First-principles data

| formula | symmetry | system | observed | theory | remark | volume per atom [A^3/atom] |
|---|---|---|---|---|---|---|
| Sc2S2Se | I-4m2, no. 119 | at 6 gigapascals | - | MACE-MPA-0 (machine-learned potential) | - | 22.5 |
| VZrSr2O6 | P4/mmm, no. 123 | (001) plane strained biaxially by +4.5% | - | GGA-PBE | - | 13.9 |
| Na2TaNbO6 | R-3 | - | - | GGA-PBE | - | 12.1 |
| CdI2-type magnesium chloride | - | (0001) plane strained biaxially by +1.5% | unstrained MgCl2 (P-3m1): volume 22.68 Å³/atom (diffraction) | DFT-LDA | - | 21.1 |
| ordered PbTe0.75S0.25 | Cmmm, no. 65 | - | - | GGA-PBE | - | 31.3 |
| ordered W0.5Mo0.5O3 | Cmcm, no. 63 | (001) plane strained biaxially by -1.5% | - | SevenNet-l3i5 (machine-learned potential) | - | 14.2 |
| YTiFe4 | F-43m | - | - | GGA-PBEsol | doubtful | 13.9 |
| TaZrSi2 | R-3m, no. 166 | - | - | GGA-PBE | - | 18.3 |